Computed values

FeCr2O4 (Fd-3m)
functional: PET-OMATPES (a learned potential that was trained on r2SCAN), at its own relaxed structure and not DFT's
E_f: -2.18 eV per atom
experiment: formation enthalpy -1446.4 kJ/mol (spinel, 298 K)

double perovskite Cs₂NaFeCl₆ (Fm3̄m)
functional: DFT-r2SCAN
remark: in its own antiferromagnetic order
net magnetic moment μ: 0.00 μB/atom

orthorhombic KCN (Pmmn)
functional: vdW-DF2
E_f: -0.55 eV per atom
experiment: KCN (Fm-3m): formation enthalpy -0.3904 eV/atom (298 K)

cubic BaSrTi₂O₆ (Fm3̄m)
functional: revPBE+D3
E_f: -3.11 eV per atom

spinel CdIn2O4 (Fd-3m)
functional: rev-vdW-DF2
cell volume per atom: 14.1 Å^3/atom
experiment: volume 13.75 Å³/atom (diffraction)

livingstonite (HgSb₄S₈), cell and ions relaxed in r2SCAN+rVV10
functional: G0W0@HSE06
calculated VBM–CBM gap: 1.90 eV
experiment: band gap 1.6 eV (295 K, p-type)

A15-type V₃Ge
functional: revPBE
E_f: -0.32 eV per atom
experiment: formation enthalpy -141.2 kJ/mol (cubic, 298 K)

Cd2Re2O7 (Fd-3m)
functional: DFT (LDA)
E_f: -1.64 eV per atom